First-principles data

Formula	Symmetry	System	Method	Result	experiment
Fe2Ni2O	Cmmm	-1.5% uniaxial strain along [001]	PBEsol	average DOS within approximately ±0.2 eV of the Fermi level 0.674 states/eV per atom; near-EF spin polarization -46.52 %; maximum spin magnetic moment on a single atom 2.876 μ_B; energy relative to the unstrained structure 1.792 meV atom⁻¹; longitudinal stress in uniaxial tension (+) or compression (−) -3.571 GPa	-
rhombohedral CrMoC₂	#166	+2% equibiaxial strain in (0001)	PBE	average DOS within approximately ±0.2 eV of the Fermi level 0.494 states/eV per atom; Fermi velocity averaged over the Fermi surface 3.831 10⁵ m/s; near-EF spin polarization 19.50 %; maximum spin magnetic moment on a single atom 1.885 μ_B; energy relative to the unstrained structure 11.43 meV atom⁻¹; direction-averaged in-plane stress σip (positive for tension) 9.491 GPa	-
trigonal InVCSn	#156	pressure: 0.5 GPa	r2SCAN	average DOS within approximately ±0.2 eV of the Fermi level 0.488 states/eV per atom; Fermi velocity averaged over the Fermi surface 4.115 10⁵ m/s; near-EF spin polarization 38.02 %; maximum spin magnetic moment on a single atom 1.690 μ_B	-
orthorhombic FeB (iron monoboride)	#62	+1% axial strain along [001] at fixed cross-section	PBEsol	average DOS within approximately ±0.2 eV of the Fermi level 0.806 states/eV per atom; near-EF spin polarization -76.78 %; maximum spin magnetic moment on a single atom 1.169 μ_B; energy relative to the unstrained structure 1.346 meV atom⁻¹; longitudinal stress in uniaxial tension (+) or compression (−) 5.333 GPa	unstrained FeB (Pnma): ordered moment 1.1 μB (for Fe, 4 K, magnetisation)
tetragonal AgZn	#123	initial space group Cmmm	PBE	average DOS within approximately ±0.2 eV of the Fermi level 0.242 states/eV per atom	-
B1 zirconium nitride	-	-	r2SCAN	average DOS within approximately ±0.2 eV of the Fermi level 0.323 states/eV per atom; Fermi velocity averaged over the Fermi surface 10.48 10⁵ m/s; arithmetic mean of the Voigt and Reuss shear moduli 159.4 GPa; aggregate Young's modulus Y (VRH) 398.1 GPa; c11 560.5 GPa; c12 116.1 GPa	shear modulus 159 GPa (NaCl type), Young's modulus 510 GPa (fcc), C11 471 GPa (rock salt), C12 88 GPa (rock salt)
trigonal IrCo₂Ni	#156	-0.5% [11̄00] uniaxial strain	PBE	average DOS within approximately ±0.2 eV of the Fermi level 1.299 states/eV per atom; near-EF spin polarization -24.78 %; maximum spin magnetic moment on a single atom 1.741 μ_B; energy relative to the unstrained structure 0.299 meV atom⁻¹; longitudinal stress in uniaxial tension (+) or compression (−) -1.592 GPa	-
tetragonal MnCo₄Ni₃	#115	-	r2SCAN	average DOS within approximately ±0.2 eV of the Fermi level 0.720 states/eV per atom; near-EF spin polarization -57.14 %; maximum spin magnetic moment on a single atom 3.299 μ_B	-